First-principles data

formula	space group	system	functional	remark	result	experiment
Mg5S2Te3	I-4m2	-	DFT (r2SCAN)	without LO-TO splitting	ω_max(Γ) 329 cm-1	-
KAlSiO4	No. 82	biaxial ε∥ = +1.2%, (110) plane	DFT (r2SCAN)	-	mean atomic volume 15.6 A^3/atom	unstrained KAlSiO4 (P63): volume = 14.35 Å³/atom (diffraction)
La2InNiB2N2	No. 115	-	DFT-LDA	-	mean atomic volume 13.9 A^3/atom	-
Au2S2IBr	P1	-	DSH	-	theoretical electronic band gap 1.06 eV	-
zinc germanium dinitride (ZnGeN2)	No. 166	(10-10) in-plane biaxial strain of +2%, no out-of-plane cell relaxation	DFT (PBEsol)	-	total energy per atom referenced to zero strain 10.64 meV atom⁻¹; mean biaxial stress (tension positive) 9.480 GPa	-
caesium hexachloroniobate(V) (CsNbCl6)	No. 148	-	hybrid DFT (HSE06)	-	lowest optical phonon frequency at Γ (imaginary shown as negative) 23.47 cm-1	-
MgCd2S3	I-4m2	+1% uniaxial strain along [001]	DFT (r2SCAN)	-	mean atomic volume 24.5 A^3/atom	-
CdGa4P4S	No. 160	-	DFT (PBEsol)	without LO-TO splitting	ω_max(Γ) 376 cm-1	-
In3Ga3AlAs7	No. 160	-	SevenNet-l3i5 (machine-learned potential)	-	single-crystal elastic constant C44 23.08 GPa; isotropic Poisson ratio (VRH) 0.293; Vickers hardness (empirical model) 3.936 GPa; longitudinal acoustic velocity (polycrystalline average) 4.222 km/s; isotropic aggregate VS 2.285 km/s; elastic-constant Debye temperature TD 255.4 K	-
CsRb5Au2Br4	No. 12	-	DFT (r2SCAN)	-	density 4.106 g/cm3; mean nearest-neighbour distance 3.445 Å; a 8.560 Å; lattice parameter b 14.91 Å; cell parameter along the c axis 8.557 Å; β angle of the conventional unit cell 109.4 degrees	-
RuGe2	C2/m	at 20 GPa	hybrid DFT (HSE06)	without LO-TO splitting	ω_max(Γ) 403 cm-1	-
Zr8MgAl	No. 83	-	PET-OMat-S (machine-learned potential)	-	K0 78 GPa	-
NbAl3	R-3m	-	DFT (PBEsol)	-	K0 130 GPa	-
NaMoCl6	No. 148	uniaxial strain ε = +2% along [0001]	DFT (r2SCAN)	-	D(E) averaged from about 0.2 eV below to about 0.2 eV above EF 0.596 states/eV per atom; spin polarization ratio near the Fermi energy 100 %; maximum local spin moment 0.838 Bohr magnetons; total energy per atom referenced to zero strain 0.593 meV atom⁻¹; σ (uniaxial, tension positive) 0.382 GPa	-
Ba2IrZnN	P4/mmm	+2% uniaxial strain along [110], other dimensions held	r2SCAN+SOC	-	theoretical electronic band gap 0.00 eV	-
Hf2ZrVN2	No. 6	at the lattice parameters of Hf2TiVN2	revTPSS	-	D(E) averaged from about 0.2 eV below to about 0.2 eV above EF 0.427 states/eV per atom	-
K2BaPtO4	No. 119	-	MACE-MPA-0 (machine-learned potential)	without LO-TO splitting	ω_max(Γ) 609 cm-1	-
CaCuF6	No. 148	(0001) in-plane biaxial strain of +1.6%, no out-of-plane cell relaxation	DFT (r2SCAN)	-	mean nearest-neighbour distance 1.877 Å; smallest first-neighbour distance of copper 1.819 Å; largest Cu–ligand distance in the first coordination shell 1.819 Å	-
magnesium chromate(VI) (MgCrO4)	No. 141	-	DFT (PBEsol)	-	E_f -2.15 eV atom⁻¹	MgCrO4 (phase not stated): formation enthalpy = -321.1 kcal/mol (298 K)
BaBe2Sb2	No. 139	-	DFT-LDA	-	D(E) averaged from about 0.2 eV below to about 0.2 eV above EF 0.090 states/eV per atom	-
TaMoN	No. 129	-	DFT (r2SCAN)	-	phonon-induced electrical resistivity parallel to the basal plane at 300 K 8.997 micro-ohm cm; ρc (phonon-limited, 300 K) 68.14 micro-ohm cm; electron-phonon coupling strength λ 0.419; electron mean free path (EMFP) at 300 K 15.33 nm	-
In2GaAlSb4	I-4	-	r2SCAN0	-	theoretical electronic band gap 1.60 eV	-
GaAlTeS	P3m1	-2.4% biaxial strain in the (0001) plane	rev-vdW-DF2	-	total energy per atom referenced to zero strain 9.869 meV atom⁻¹; mean biaxial stress (tension positive) -2.590 GPa	-
Pb3Zn2Se5	No. 160	at the lattice parameters of Pb3Zn2S5	r2SCAN+rVV10	-	mean nearest-neighbour distance 2.548 Å; first-shell ⟨d⟩ at the Se site 2.522 Å	-